First-principles data

Task: estimate the PBEsol, Reuss's bound at 300 K result for NaLa3S4 [#221].
Answer: PBEsol Reuss bulk modulus K_R at room temperature 73.8 GPa

Task: estimate the r2SCAN+rVV10 result for NiBi6I [C2/m].
Answer: ΔH_f -0.03 eV atom⁻¹

Task: estimate the LDA, of the electrons alone, at long wavelengths result for BaP2O5F2 [C2].
Answer: n 1.646 and linear birefringence 0.073

Q: What does HSE06 give for KH2ClF6 [#12]?
A: The ΔH_f is -1.48 eV atom⁻¹.

As measured, CuBe (Pm-3m) has a volume of 9.82 Å³/atom (diffraction).
Q: What does r2SCAN give for CuBe [#221]?
A: The atomic volume is 9.6 Å³ per atom.

Q: What does r2SCAN give for Hf2CSe [P63/mmc]?
A: The theoretical density is 11.73 g/cm³, the energy relative to competing phases is -99 meV/atom, the cohesive energy of the solid is 7.02 eV atom⁻¹ and the N(E_F) is 0.15 per eV per atom.

Q: What does r2SCAN+D4 give for BiPtBr [#129]?
A: The ΔH_f is -0.41 eV atom⁻¹.

Q: What does PBEsol give for CaY2PPo2 [P-3m1]?
A: The electron-phonon resistivity at room temperature along the direction of highest conductivity is 26.08 μΩ-cm, the resistivity anisotropy ρ_max/ρ_min is 4.70, the phonon-limited electrical resistivity at 77 K from the Ziman formula is 5.53 μΩ-cm, the phonon-limited temperature coefficient of resistivity α (300 K) is 0.36 % per K, the electron momentum relaxation time at room temperature (Drude model) is 16.6 fs and the ħω_p (PBEsol) is 2.89 eV.

In experiments on CrBe2 (P63/mmc), the density is 4.34 g/cm³ (X-ray density).
Task: estimate the r2SCAN result for CrBe2 Laves phase.
Answer: theoretical density 4.09 g/cm³, energy relative to competing phases 12 meV/atom and cohesive energy of the solid 3.96 eV atom⁻¹

Q: What does HSE06+D3 give for ThBe2C2 [#164]?
A: The static ε_r is 35.6.

Q: What does r2SCAN+rVV10 give for In3AsTe2Br2 [#156]?
A: The effective hole mass m_h* along the direction of largest mass is 14.57 m_0, the VB1–VB2 splitting at the VBM is 0.00 eV, the minimum CB to CB+1 separation ΔE_min around the CBM is 0.63 eV, the minimum splitting between the top two valence bands near the VBM is 0.00 eV and the mean conduction-band effective mass parallel to the layers is 0.10 m_0.

Task: estimate the r2SCAN result for BaB2O4 (barium borate) [#14].
Answer: magnetic moment 0.00 μB/atom